DFT results

monoclinic ordered In₀.₅Ga₀.₅P₀.₅As₀.₅ (Cm, #8); PET-OMAD-S (machine-learned potential); formation energy -0.24 eV per atom
monoclinic ordered Mg₀.₂₅Cd₀.₇₅O (Pm, #6); r2SCAN; formation energy -1.58 eV per atom
Sn4Ge2HfSiO16 (Fmmm); MACE-MPA-0 (machine-learned potential); formation energy -2.08 eV per atom
hexagonal NbTi₃Zr₂ (P-6m2, #187); r2SCAN; formation energy 0.11 eV per atom
cubic PtLu₂Li (Fm-3m, #225); r2SCAN; formation energy -0.78 eV per atom
triclinic ordered AgMg₂GaSe₁.₅S₂.₅ (P1, #1); PET-MAD-S 1.6 (machine-learned potential); formation energy -1.10 eV per atom
rhombohedral GeBi₂Te₄ (R3m, #160), nanosheet, 1 layer; PET-MAD-S 1.6 (machine-learned potential) (remark: doubtful: it includes the strain energy of another functional's geometry); formation energy -0.18 eV per atom
umangite (Cu₃Se₂); rVV10 (remark: doubtful: it includes the strain energy of another functional's geometry); formation energy -0.07 eV per atom; vs experimental value: formation enthalpy = -96.8 kJ/mol (298 K)
LiBeAs (P4/nmm); LDA (remark: doubtful: it includes the strain energy of another functional's geometry); formation energy -0.51 eV per atom
Sn4S3Se (Pm); LDA (remark: doubtful: it includes the strain energy of another functional's geometry); formation energy -0.46 eV per atom
monoclinic ordered In₀.₂₅Ga₀.₇₅P₀.₂₅As₀.₅Sb₀.₂₅ (Pm, #6); PBEsol; formation energy -0.17 eV per atom
rhombohedral VInC₂ (R3m, #160); PET-OMat-S (machine-learned potential); formation energy 0.65 eV per atom
orthorhombic ordered Cd₀.₂₅Zn₀.₇₅Se₀.₅Te₀.₅ (Cmm2, #35); PBE+D3(BJ) (remark: doubtful: it includes the strain energy of another functional's geometry); formation energy -0.54 eV per atom
TaAs (I41md); MACE-MPA-0+D3(BJ) (machine-learned potential); formation energy -0.56 eV per atom
hexagonal PdSe (P6₃/mmc, #194); PW91 (remark: doubtful: it includes the strain energy of another functional's geometry); formation energy -0.23 eV per atom
trigonal BiTeI (P3m1, #156); PBE+D3(BJ); formation energy -0.51 eV per atom; vs experimental value: formation enthalpy = -0.2853 eV/atom (298 K, EMF data of Aliev and Babanly 2008)